Computed values

Calculations on orthorhombic Ti$_{3}$Mo$_{5}$ in No. 69 with HSE06 hybrid DFT yield an electronic DOS in a window of about ±0.2 eV centered on the Fermi energy of 0.849 states/eV per atom.

With RPA@r2SCAN, we obtain for trigonal Sr$_{2}$SeH$_{2}$ in No. 164 a formation energy per atom of -1.3 eV/atom.

Calculations on monoclinic WNbS$_{2}$Se$_{2}$ in No. 8 with OFR2 yield an electronic DOS in a window of about ±0.4 eV centered on the Fermi energy of 0.399 states/eV per atom.

With GGA-PBEsol, we obtain for monoclinic CsRb$_{5}$C$_{2}$O$_{6}$F$_{2}$ in No. 6 (remark: doubtful) a hole effective mass (harmonic mean over directions) of 4.437 m₀.

Calculations on rhombohedral BaB$_{2}$PbO$_{6}$ in No. 148 (+1% (10$\bar{1}$0) biaxial strain) with DD-r2SCANH yield a calculated min. direct gap of 5.375 eV.

With r2SCAN meta-GGA, we obtain for PbCd2S3 in Imm2 a distance from S to its farthest first-shell neighbor of 2.804 angstrom.

Calculations on orthorhombic WCoPt in No. 44 with RPA@r2SCAN yield a formation energy per atom of -0.1 eV/atom.

Calculations on rhombohedral thallium bismuth disulfide in No. 166 (under 2 GPa pressure) with PET-OMat-S (machine-learned potential) yield a cell volume per atom of 27 Å^3/atom. In experiments on TlBiS2 (R-3m) at ambient pressure, the volume is 26.59 Å³/atom (295 K, diffraction).

Calculations on tetragonal ordered Cs$_{0.5}$Rb$_{1.5}$Se in No. 115 with HSE06 hybrid DFT yield a calculated energy band gap of 2.6 eV.

Calculations on monoclinic CsRbPb$_{2}$STe$_{2}$ in No. 8 with MACE-MPA-0 (machine-learned potential) (remark: doubtful: it relaxed to a cell whose proportions differ from the given one's by over 8%) yield a Hill shear modulus of 4.32 GPa, a modulus of elasticity (Hill average) of 11.60 GPa, a maximum zone-centre phonon frequency ω$_{max}$ of the modelled cell of 178.2 cm⁻¹, a formation energy referenced to the C2/m phases of Cs$_{2}$Pb$_{2}$STe$_{2}$ and Rb$_{2}$Pb$_{2}$STe$_{2}$ of 2.530 meV per atom, a Poisson's ratio (Voigt–Reuss–Hill average) of 0.342 and a longitudinal sound velocity v$_{l}$ (polycrystalline) of 1.928 km s⁻¹.

Calculations on monoclinic V$_{3}$GaO$_{8}$ in No. 8 (-3.6% [010] uniaxial strain, lateral dimensions fixed) with r2SCANh yield a maximum atom-resolved spin moment of 0.739 μB, a total energy per atom referenced to zero strain of 13.79 meV per atom and a longitudinal stress in uniaxial tension (+) or compression (−) of -11.18 GPa.

Calculations on tetragonal CsRbCa$_{2}$Bi$_{2}$ in No. 99 with r2SCAN+SOC yield a formation energy per atom of -0.9 eV/atom.

Calculations on InAl4P4Sb in R3m with GGA-PBEsol yield a formation energy per atom of -0.4 eV/atom.

With MS2, we obtain for tetragonal WRu$_{2}$Pd in No. 123 a cell volume per atom of 14 Å^3/atom.

With r2SCAN meta-GGA, we obtain for trigonal Mo$_{4}$CuAl$_{3}$ in No. 156 a crystal density of 7.263 g/cc, a ⟨d$_{NN}$⟩ of 2.700 angstrom, an a-axis lattice constant of 2.785 angstrom, a c of 17.98 angstrom and a mean distance between the molybdenum site and the 12 closest atoms of 2.800 angstrom.

With HISS+SOC, we obtain for hexagonal InCu$_{3}$ in No. 187 a cell volume per atom of 15 Å^3/atom.

Calculations on rhombohedral magnesium dibromide in No. 166 with DSH yield a calculated energy band gap of 7.2 eV. When MgBr2 (P-3m1) is measured, the band gap is 8.2 eV.

With PET-MAD-S 1.6 (machine-learned potential), we obtain for hexagonal ScAg$_{2}$Zn$_{3}$ in No. 191 a cell volume per atom of 17 Å^3/atom.

Calculations on monoclinic Ag$_{3}$AlGa$_{2}$O$_{6}$ in No. 12 with HSE06 hybrid DFT yield a cell volume per atom of 11 Å^3/atom.

Calculations on rhombohedral manganese(II) metasilicate in No. 148 (+0.8% (0001) biaxial strain) with rigid-ion Morse (force field) yield a cell volume per atom of 10 Å^3/atom. Experiment gives unstrained MnSiO3 (P-1) a volume of 11.60 Å³/atom (diffraction).

Calculations on tetragonal Zr$_{3}$W$_{2}$ in No. 139 with revTPSS (remark: doubtful: it includes the strain energy of another functional's geometry) yield a formation energy per atom of 0.2 eV/atom.

Calculations on cubic LuRu in No. 221 with PET-OMAD-S (machine-learned potential) yield a cell volume per atom of 18 Å^3/atom. In the lab, it shows a volume of 18.45 Å³/atom (diffraction).

Calculations on In5Ga2P3Sb4 in R3m with HSE06 hybrid DFT yield a cell volume per atom of 29 Å^3/atom.

Calculations on Cd3SbBr2Cl in Pm with GGA-PBEsol yield a formation energy per atom of -0.6 eV/atom.

With rVV10, we obtain for hexagonal vanadium(IV) oxide in No. 194 a cell volume per atom of 11 Å^3/atom. In experiments on VO2 (P21/c), the volume is 9.84 Å³/atom (diffraction).

Calculations on tetragonal Tl$_{2}$MnSnS$_{4}$ in No. 121 with PBEsol+SOC yield a magnetic moment per atom of 0.0 μ_B/atom.

With DFT-LDA, we obtain for Y2ScAlO6 in C2/m a hole effective mass (harmonic mean over directions) of 0.999 m₀.

Calculations on AgPt7Ge2 in Cm with r2SCAN meta-GGA (remark: without LO-TO splitting) yield a highest optical phonon frequency at Γ of 254 cm⁻¹.

With HSE06 hybrid DFT, we obtain for monoclinic CsPdBr$_{3}$ in No. 12 (+4.5% (100) biaxial strain) a calculated min. direct gap of 2.614 eV.

Calculations on tetragonal LaAg$_{4}$Zn$_{2}$ in No. 139 with GGA-PBEsol yield an intrinsic resistivity at 300 K of 20 uOhm cm.

Calculations on trigonal Bi$_{4}$Sb$_{2}$S$_{3}$ in No. 164 (+2.25% (0001) biaxial strain) with DFT-LDA yield a cell volume per atom of 27 Å^3/atom.

With GGA-PBEsol, we obtain for monoclinic Pd$_{2}$Cu$_{3}$ in No. 12 an intrinsic resistivity at 300 K of 3 uOhm cm.